DFT results

When rhombohedral LaAlO3 (R-3c) (+4.5% shear strain between [0001] and [11-20]) is calculated with DFT-LDA, the electron effective mass is 0.61 m_e.

When AuSi4Sb2 (C2/m) is calculated with optB88-vdW (remark: doubtful: it includes the strain energy of another functional's geometry), the formation energy is 0.32 eV/atom.

When C28H14F2N4 (P-1) is calculated with DFT-LDA, the computed band gap is 0.23 eV.

When Cu2MnSnS4 (Fmm2) is calculated with HISS, the magnetic moment is 0.00 μB/atom. In the lab, Cu2MnSnS4 (I-42m) shows a saturation moment per atom of 0.5875 μB (in a saturating field, 1.4 K, vibrating-sample magnetometry).

We ran DFT (PBEsol) on Ti2ScN (P63/mmc) and found that its density is 4.389 g/cm³, its mean distance to the nearest neighbour is 2.318 Å, its lattice constant a is 3.019 Å, its lattice constant c is 14.84 Å and its mean distance from the Ti site to its 3 nearest neighbours is 2.084 Å.

We ran r2SCAN+rVV10 on Sn2Re2Se5Te3 (P3m1) (external pressure of 6 GPa) and found that its volume is 22.6 Å³/atom.

When UPdSb2 (P4/nmm) is calculated with DFT (PBEsol), the density of states within about 0.4 eV of the Fermi level is 1.771 states/eV per atom and the largest spin moment on one atom is 1.773 μB.

We ran HSE06 hybrid DFT on CdHgZn4O6 (P3m1) and found that its electron effective mass is 0.19 m_e.

When Sr2ZrTiO6 (P4/mmm) (on the lattice of Ba2ZrTiO6) is calculated with G0W0+BSE, the reflectance at 589 nm is 15.22 % and the refractive index at 589 nm is 2.280.

When N (P63/mmc) (+2% biaxial strain in the (0001) plane, other dimensions held) is calculated with PBEsol+D3, the computed band gap is 7.05 eV. Measurements on N2 (Pa-3) find an optical gap of 8.5 eV (film, 6 K, VUV absorption).

When Ti5Co3 (P4/mmm) (at 12 GPa) is calculated with r2SCAN meta-GGA, the change in volume is -7.067 %.

When Ti4CoCu3 (I4mm) ((001) in-plane biaxial strain of +1.6%) is calculated with SevenNet-l3i5 (machine-learned potential), the energy relative to the unstrained cell is 3.579 meV/atom and the mean in-plane stress, positive in tension is 2.581 GPa.